DFT results

In the lab, LaTaO4 (Cmc21) shows a = 3.931, b = 14.793, c = 5.618 Å (diffraction, on the paper's own axes).
Task: estimate the DFT (LDA) result for LaTaO4 (Cmc21).
Answer: lattice constant a 3.925 Å, lattice constant b 14.49 Å, lattice constant c 5.561 Å, density 8.064 g/cm³ and mean distance to the nearest neighbour 2.008 Å